With DFT-r2SCAN, we obtain for IrGe (Pnma, no. 62) a cell volume per atom of 16 Å^3/atom. As measured, it has a volume of 15.37 Å³/atom (diffraction).
Calculations on the (013) surface of BaIn2 (Imma) with DFT-r2SCAN yield a vacuum work function of 2.2 eV.